Computed values

Within EAM (force field), Pd7Ag6 in R-3m (remark: without LO-TO splitting) is found to have a highest Γ-point phonon frequency of 277 1/cm.

Within r2SCAN+D4+SOC, the (0001) surface of Au7Ag2 in P-31m (14.2 Å film) (remark: doubtful: it includes the strain energy of another functional's geometry) is found to have a surface energy of 1.1 J/m2.

Sb on the Si site (next to 8 Mo and 2 Si) in D8m Mo5Si3 (1 of 18 replaced) was studied in DFT (PBEsol), where its average DOS within approximately ±0.4 eV of the Fermi level equals 0.664 states/eV per atom.

Ga12Al4P4SiSb11 in Imm2 was studied in r2SCAN meta-GGA, where its lattice parameter a equals 8.401 Å, its b-axis length equals 16.69 Å and its c lattice constant equals 11.92 Å.

TaRu6Al5 in No. 12 was studied in DFT (PBEsol), where its average DOS within approximately ±0.4 eV of the Fermi level equals 0.649 states/eV per atom.

Within PET-MAD-S 1.6 (machine-learned potential), In3GaAs4 in No. 38 is found to have a formation energy per atom of -0.3 eV per atom.

Within r2SCAN meta-GGA, SrMn2Ge2 in Fmmm is found to have a net magnetic moment μ of 1.6 μB per atom.

A (100) slab of FeRhCo2 in No. 119 (5.4 Å thick) was studied in PBEsol+DMFT, where its theoretical band gap Eg equals 0.0 eV.

Within HISS, Ge on the Ni site in trirutile-type NiTa2O6 (1 of 4 replaced) is found to have a theoretical width of the largest electronic gap close to EF of 2.122 eV, a theoretical gap between the highest occupied and lowest unoccupied levels of 2.113 eV, a net magnetic moment of the simulation cell (spin only) of 6 μB and a largest local magnetic moment (spin contribution) of 1.786 μB.

Within WC, neutral antisite Mn on the Cl sublattice in a sheet of CaMnCl6 (periodic cell with 32 atoms) (remark: doubtful: a label or description may not fit the structure that was computed) is found to have a net magnetic moment of the simulation cell (spin only) of 20 μB and a largest local magnetic moment (spin contribution) of 4.280 μB.

A (001) slab of Ni3Ge in No. 59 (8.6 Å thick) was studied in r2SCAN meta-GGA, where its work function φ equals 5.0 eV.

A (100) slab of SrSn2Te3 in No. 71 (9.1 Å thick) was studied in HSE06 hybrid DFT, where its average nearest-neighbor distance ⟨dNN⟩ equals 3.010 Å, its film thickness t from the outermost nuclear positions equals 7.199 Å and its min. internuclear distance equals 2.925 Å.

Within r2SCAN meta-GGA, Al2InGa3PAs5 in No. 146 is found to have a formation energy per atom of -0.5 eV per atom.

Within DFT (PBEsol), Cu on the Ni site in HfNi2Si2 in No. 139 (doped with 25% copper) is found to have an average DOS within approximately ±0.4 eV of the Fermi level of 0.438 states/eV per atom.

BaAg2VS4 in No. 23 was studied in r2SCAN meta-GGA (remark: doubtful: it includes the strain energy of another functional's geometry), where its formation energy per atom equals -1.1 eV per atom.

monoclinic Ga2S3 in No. 9 was studied in WC, where its theoretical band gap Eg equals 1.7 eV. In experiments on it, the band gap is 3.05 eV (monoclinic, single crystal, 300 K, thermoreflectance).

Within SevenNet-l3i5 (machine-learned potential), RbMn3Cr2S8 in No. 12 is found to have an incompressibility of 15 GPa.

Within DFT (PBEsol), Ba4CaF10 in No. 87 is found to have a lowest optical-branch frequency at the BZ center (negative for an imaginary mode) of 88.75 1/cm.

Within EV93, neutral antisite S on the Bi sublattice (3-fold site) in a sheet of Bi2Sb2S3Se3 (periodic cell with 30 atoms) is found to have a net magnetic moment of the simulation cell (spin only) of 1 μB and a largest local magnetic moment (spin contribution) of 0.253 μB.

Within DFT (PBEsol), a (100) slab of Ba3Pd2Ga2 in No. 71 (8.7 Å thick) is found to have an average DOS within approximately ±0.2 eV of the Fermi level of 0.716 states/eV per atom.

PtSe2 in No. 166 was studied in HSE12s, where its theoretical band gap Eg equals 0.4 eV. In the lab, PtSe2 (1T, P-3m1) shows a band gap of 0.62 eV (film, bilayer, scanning tunneling spectroscopy).

Within r2SCAN+D3(BJ)+SOC, the (110) surface of Hf3ZrRh2 in P4/mmm (9.2 Å film) (remark: doubtful: it includes the strain energy of another functional's geometry) is found to have a surface energy of 2.0 J/m2.

Ba4Mg4SiGe3 in No. 6 was studied in r2SCAN meta-GGA, where its mass per unit volume equals 4.375 g/cm3, its average nearest-neighbor distance ⟨dNN⟩ equals 3.027 Å, its lattice parameter a equals 8.223 Å, its b-axis length equals 4.785 Å, its c lattice constant equals 8.610 Å and its lattice angle β of the conventional cell equals 90.26 degrees.

SrPdP in No. 109 was studied in BLYP, where its average DOS within approximately ±0.2 eV of the Fermi level equals 0.454 states/eV per atom.

Ta3V3SiGe2 in No. 189 was studied in r2SCAN meta-GGA, where its average DOS within approximately ±0.4 eV of the Fermi level equals 0.392 states/eV per atom, its spin polarization P close to the Fermi level equals -19.49 %, its modulus of rigidity (Hill average) equals 114.3 GPa, its isotropic Young's modulus in the Voigt–Reuss–Hill (VRH) scheme equals 287.7 GPa, its C11 equals 342.6 GPa and its C12 equals 123.9 GPa.

S substituting for C (next to 4 Mo and 2 W) in WMoC2 in Imm2 (1 in 16) was studied in r2SCAN+SOC, where its average DOS within approximately ±0.4 eV of the Fermi level equals 0.166 states/eV per atom.

Within r2SCAN meta-GGA, Al on the Zn site in ZnTiNb2O8 in No. 3 (1 of 4 replaced) is found to have a net magnetic moment of the simulation cell (spin only) of 1 μB and a largest local magnetic moment (spin contribution) of 0.153 μB.

Ru on the Nb site (site 1 of 2) in triclinic BiNbO4 (1 of 4 replaced) was studied in HSE06 hybrid DFT, where its lattice parameter a equals 5.535 Å, its b-axis length equals 7.621 Å, its c lattice constant equals 7.859 Å, its average nearest-neighbor distance at the 6-coordinate dopant site equals 1.946 Å and its atomic volume change ΔΩ/Ω0 equals -2.249 %.

A neutral Sb monovacancy (site 5 of 6) in InAl5Sb6 in No. 6 (periodic cell with 24 atoms) was studied in DFT (PBEsol) (remark: doubtful), where its net magnetic moment of the simulation cell (spin only) equals 0.216 μB and its largest local magnetic moment (spin contribution) equals 0.027 μB.

Within DFT (PBEsol), a neutral Nb monovacancy (site 3 of 5) in Nb14VPt in No. 123 (32-atom supercell, elemental reference states) is found to have a ΔEf of 2.2 eV.

P on the Si site (site 10 of 11) in Sn3Si11C2 in No. 156 (doped with 2.27% phosphorus) was studied in DFT-LDA (remark: doubtful: the cells may differ in a second way, such as a distortion that only some of them made, so their differences needn't come from the stated change), where its average DOS within approximately ±0.4 eV of the Fermi level equals 0.162 states/eV per atom.

Within MS0, a (100) slab of Nb2Co2In in No. 127 (14.0 Å thick) is found to have an average DOS within approximately ±0.2 eV of the Fermi level of 0.785 states/eV per atom.